DFT results

| Crystal | Symmetry | Case | Theory | Remark | Computed bandgap [eV] | experimental value |
|---|---|---|---|---|---|---|
| Ga2Al3As5 | Imm2 | (100) surface, 8.1 Å film | DFT (LDA) | doubtful: the k-points may have missed a band edge, or a crossing of bands | 1.11 | - |
| AlAsIn$_{3}$P$_{2}$Sb | Ima2 | - | DFT-HSE06 | - | 0.89 | - |
| α-tin monosulfide | - | nanosheet, 1 layer | r²SCAN+rVV10 | - | 1.89 | SnS (Pnma): optical gap = 1.41 eV (film, 4 layers, 1.8 nm, optical absorbance) |
| Ge$_{3}$O$_{8}$Si | P-4m2 | - | revPBE+D3(BJ) | - | 3.36 | - |